DFT results

We ran r²SCAN on Rh5Ir4 in No. 139 and found that its ⟨ε_2^inter⟩ (800–2500 nm) is 71.
We ran r²SCAN+rVV10 on RbCaAlS3 in No. 63 and found that its energy separation between the two highest valence bands is 0.00 eV.
When WIr2Al8 in No. 71 is calculated with r²SCAN, the mean W Bader volume is 32.0 Å^3, the mean Ir Bader volume is 37.0 Å^3 and the mean Al Bader volume is 7.5 Å^3.
When CmCr2B6 in No. 71 is calculated with r²SCAN, the magnetic moment per Cm site is 6.52 Bohr magnetons and the site-projected magnetic moment of Cr is -0.43 Bohr magnetons.
When SrCa2Te3 in P-3m1 is calculated with r²SCAN+rVV10, the incompressibility is 40 GPa.
We ran r²SCAN on Ca2Au3GaAl4 in P-4m2 and found that its average volume per atom is 20.0 A^3/atom.
We ran r²SCAN on AcSnSbO6 in P-31c and found that its zz component of the Ac electric-field-gradient tensor in its principal axis system is -20.0 ×10²¹ V/m², its EFG asymmetry parameter η at the Ac site is 0.00, its zz component of the Sn electric-field-gradient tensor in its principal axis system is 4.19 ×10²¹ V/m², its EFG asymmetry parameter η at the Sn site is 0.00, its zz component of the Sb electric-field-gradient tensor in its principal axis system is 2.49 ×10²¹ V/m² and its EFG asymmetry parameter η at the Sb site is 0.00.
When the 193Ir Mössbauer parameters of Ti2Mn2RhIrAl2 in No. 115 is calculated with r²SCAN, the Ir isomer shift relative to Ir metal is 1.27 mm/s.
When CuZn2Ga6 in No. 146 is calculated with r²SCAN, the unscreened plasma frequency is 6.94 eV, the v_F,rms is 10.3 ×10⁵ m/s, the electrical resistivity times electron MFP is 11.4 ×10⁻¹⁶ Ω m², the minimum plasma frequency is 6.79 eV, the max. plasma freq. is 7.02 eV and the ρλ product along the best axis is 11.4 ×10⁻¹⁶ Ω m².
When C13H14BrNO3 in No. 5 is calculated with r²SCAN+rVV10, the unsigned quadrupole coupling constant (QCC) of Br is 528 MHz and the highest nuclear quadrupole resonance frequency of bromine is 264 MHz.
We ran r²SCAN on Ca7Tl3N2 in No. 65 and found that its average volume per atom is 24.5 A^3/atom. As measured, it has a volume of 24.67 Å³/atom (diffraction).
We ran r²SCAN+rVV10 on CuSeO3 (copper selenite) in No. 14 and found that its VB1–VB2 splitting in the spin channel of the VBM is 0.00 eV.